Calculated properties

In the lab, Ni (Fm-3m) shows a volume of 10.94 Å³/atom (diffraction). Within PBE, Ni [Fm-3m] is found to have a volume per atom of 10.9 Å3/atom.

Within r²SCAN+D3(BJ), HgLiP [F-43m, no. 216] ((111) in-plane biaxial strain of +1%) is found to have a strain energy Es of 1.467 meV per atom and an avg. in-plane stress (+ = tension) of 1.266 GPa.

PbNaKN2 [P-4m2, no. 115] (uniaxial strain ε = -0.75% along [110]) was studied in PBE, where its lattice parameter a equals 4.087 Å, its lattice constant c equals 6.455 Å, its density equals 4.579 g/cc, its mean nearest-neighbor separation equals 2.462 Å, its shortest Pb–X distance (X in the first shell) equals 2.351 Å and its longest Pb–neighbour distance in the first coordination sphere equals 2.351 Å.

Measurements on unstrained SrTiO3 (cubic perovskite, Pm-3m) find a highest zone-centre phonon of 544 cm⁻¹ (single crystal, 300 K, infrared ellipsometry). tausonite (strontium titanate) ((110) in-plane biaxial strain of +1.6%) was studied in rigid-ion Morse (force field) (remark: without LO-TO splitting), where its highest phonon wavenumber at q = 0 (without LO–TO splitting) equals 687 cm^-1.

Within HSE06@PBE, Al2GaInN4 [P-42m, no. 111] ([110], [001] shear strain component = +6.75%) is found to have a calculated E_gap of 2.98 eV.

lanthanum lutetium oxide [P3m1, no. 156] (+2.4% biaxial strain in (0001), no Poisson relaxation) was studied in TPSS, where its strain energy Es equals 17.21 meV per atom and its avg. in-plane stress (+ = tension) equals 7.787 GPa.

Sn2CoZnS4 [P4/mmm] was studied in optB86b-vdW, where its density of states N(E) averaged over approximately EF ± 0.2 eV equals 0.550 states/eV per atom and its spin polarization ratio near the Fermi energy equals -72.08 %.

Within PBE, Cd2MgSe3 [P6_3mc, no. 186] is found to have a C33 of 73.04 GPa, a C44 of 13.07 GPa, a Poisson's ratio (Hill) of 0.350, a vL (polycrystal) of 3.730 km s⁻¹, a transverse sound velocity vt of the polycrystalline aggregate of 1.790 km s⁻¹ and a Debye temperature (elastic) of 195.3 K.

TiSnC2 [R-3m, no. 166] was studied in SevenNet-l3i5 (machine-learned potential), where its lowest Γ-point phonon frequency excluding acoustic modes (imaginary reported as negative) equals 89.00 cm^-1.

Within r2SCAN, Ru6LuYC4 [P6/mmm, no. 191] ((0001) in-plane biaxial strain of +1.5%) is found to have a density of states N(E) averaged over approximately EF ± 0.4 eV of 0.408 states/eV per atom, a strain energy Es of 8.956 meV per atom and an avg. in-plane stress (+ = tension) of 7.620 GPa.

Within PBEsol, LiPt4PBi2 [P4/mmm, no. 123] is found to have a ΔEf of -0.19 eV atom⁻¹.

Within mBJ, TiPb2SiO6 [Fm-3m, no. 225] (remark: doubtful) is found to have a me* of 2.23 m_0.

Measurements on unstrained FeNi (P4/mmm) find a volume of 11.49 Å³/atom (diffraction). L10 FeNi (uniaxial strain ε = +1% along [100]) was studied in LDA, where its volume per atom equals 10.4 Å3/atom.

Re2Si [I4/mmm, no. 139] was studied in PBEsol, where its density of states N(E) averaged over approximately EF ± 0.2 eV equals 0.406 states/eV per atom, its average Fermi velocity equals 6.515 10⁵ m/s, its Voigt–Reuss–Hill shear modulus equals 158.9 GPa, its polycrystalline Young's modulus (Hill) equals 412.7 GPa, its C11 equals 556.0 GPa and its C12 equals 210.9 GPa.

When unstrained BiVO4 (pucherite, Pbcn) is measured, the density is 6.57 g/cm³. bismuth vanadate [P4/nbm, no. 125] ((001) in-plane biaxial strain of -1%) was studied in PBEsol, where its lattice parameter a equals 5.530 Å, its lattice constant c equals 4.844 Å, its density equals 7.263 g/cc, its mean nearest-neighbor separation equals 1.849 Å, its shortest O–X distance (X in the first shell) equals 1.733 Å and its longest O–neighbour distance in the first coordination sphere equals 1.733 Å.

Within HSE06@PBE, SiCO4 [Cmmm] (at 15 GPa) is found to have a calculated E_gap of 4.12 eV.

Within PBEsol, VLiF3 [R-3, no. 148] ((0001) in-plane biaxial strain of -0.5%) is found to have a maximum atom-resolved spin moment of 2.262 μB, a strain energy Es of 0.305 meV per atom and an avg. in-plane stress (+ = tension) of -0.409 GPa.

In the lab, unstrained FePd (CuAuI type, P4/mmm) shows an ordered moment of 2.85 μB (for Fe). iron palladium [R-3m, no. 166] (-3% biaxial strain in (10-10), no Poisson relaxation) was studied in LDA, where its density of states N(E) averaged over approximately EF ± 0.2 eV equals 0.759 states/eV per atom, its average Fermi velocity equals 4.179 10⁵ m/s, its spin polarization ratio near the Fermi energy equals -57.90 %, its maximum atom-resolved spin moment equals 2.684 μB, its strain energy Es equals 40.81 meV per atom and its avg. in-plane stress (+ = tension) equals -18.36 GPa.

Within PBE, Zr3N2 [R3m, no. 160] is found to have a lattice parameter a of 3.243 Å, a lattice constant c of 24.10 Å, a density of 6.847 g/cc and a mean nearest-neighbor separation of 2.271 Å.

Ti2CaSrO6 [Cmcm, no. 63] ((001) in-plane biaxial strain of +1%) was studied in rigid-ion Morse (force field), where its volume per atom equals 11.8 Å3/atom.

In the lab, GeTe (Fm-3m) shows a volume of 27.16 Å³/atom (diffraction). germanium telluride [P6_3/mmc, no. 194] was studied in WC, where its volume per atom equals 27.1 Å3/atom.

Within EAM (force field), CoAg2Cu [P-6m2] is found to have a volume per atom of 14.6 Å3/atom.

In experiments on AgCl (Fm-3m), the volume is 21.33 Å³/atom (diffraction). rock-salt silver chloride [Fm-3m, no. 225] was studied in CHGNet 0.3.0+D3(BJ) (machine-learned potential), where its volume per atom equals 20.9 Å3/atom.

Measurements on ZrSiO4 (I41/amd) find a volume of 10.90 Å³/atom (diffraction). zirconium silicate [C2, no. 5] was studied in PBE, where its volume per atom equals 23.8 Å3/atom.